{"compound": "Mg2Zn3CdS2Se4", "space_group": "P1, #1", "method": "PET-OMat-S (machine-learned potential)", "mean atomic volume [Å3/atom]": 24.4}
{"compound": "Ti2Ta5Nb", "space_group": "I4/mmm", "method": "r2SCAN meta-GGA", "mean atomic volume [Å3/atom]": 17.8}
{"compound": "GeSe2 (germanium diselenide)", "space_group": "Fdd2, #43", "method": "GGA-PBEsol", "mean atomic volume [Å3/atom]": 28.9}
{"compound": "PbCdSn2Sb4", "space_group": "I-4, #82", "method": "r2SCAN+rVV10", "calculated band gap Eg [eV]": 0.00}
{"compound": "Nb3In", "space_group": "Pm-3n", "system": "+1% biaxial strain in the (110) plane", "measured": "unstrained Nb3In (Pm-3n): volume = 18.64 Å³/atom (diffraction)", "method": "PET-OMAD-S (machine-learned potential)", "mean atomic volume [Å3/atom]": 18.3}
{"compound": "AlSb (aluminum antimonide)", "system": "shear strain of +2.25% between the [110] and [001] directions", "method": "PET-OMAD-S (machine-learned potential)", "softest optical mode frequency at q = 0 (negative if unstable) [1/cm]": 307.7}
{"compound": "L12 trinickel silicide", "method": "WC", "density of states within about 0.2 eV of the Fermi energy [states/eV per atom]": 0.553, "average Fermi velocity [10⁵ m/s]": 1.510}
{"compound": "wakefieldite (yttrium orthovanadate)", "system": "uniaxial strain ∥ [001]: +1.5%, transverse dimensions constant", "method": "GGA-PBEsol", "energy relative to the unstrained structure [meV atom⁻¹]": 2.538, "uniaxial stress (+ tensile, − compressive) [GPa]": 4.437}
{"compound": "Ti3InN2", "space_group": "P6_3/mmc, #194", "method": "SevenNet-l3i5 (machine-learned potential)", "heat of formation [eV atom⁻¹]": -1.34}
{"compound": "In4NP3", "space_group": "R3m, #160", "system": "(0001) plane strained biaxially by +3%", "method": "GGA-PBEsol", "remark": "doubtful: the average over energy may be far from the value at the Fermi level itself, and can even change the other way", "density of states within about 0.2 eV of the Fermi energy [states/eV per atom]": 0.057}
{"compound": "Sr3PbO4", "space_group": "Amm2, #38", "system": "(100) plane strained biaxially by +4.5%", "method": "r2SCAN meta-GGA", "energy relative to the unstrained structure [meV atom⁻¹]": 30.52, "mean biaxial stress (tension positive) [GPa]": 5.374}
{"compound": "CuSiO3", "space_group": "R-3", "method": "GGA-PBEsol", "softest optical mode frequency at q = 0 (negative if unstable) [1/cm]": 161.1}
{"compound": "ScAlN2", "space_group": "R3m", "system": "+3% biaxial strain in the (0001) plane", "method": "GGA-PBEsol", "mean atomic volume [Å3/atom]": 12.9}
{"compound": "Zn4S2SeTe", "space_group": "I-42m, #121", "method": "optB86b-vdW+U", "mean atomic volume [Å3/atom]": 22.2}
{"compound": "ZnBr2", "space_group": "P-3m1", "measured": "ZnBr2 (I41/acd): density = 4.219 g/cm³ (277 K)", "method": "HSE06+D3", "crystallographic density Dx [g/cm^3]": 4.806, "mean NN distance [Å]": 2.620, "lattice constant a [Å]": 3.756, "c lattice constant [Å]": 6.370, "average of the 3 shortest interatomic distances from the Br site [Å]": 2.620}
{"compound": "Ca2MgAsSb", "space_group": "Cmc21", "system": "at 6 GPa", "method": "r2SCAN meta-GGA", "remark": "without LO-TO splitting", "highest-frequency Γ mode without LO–TO splitting [1/cm]": 324}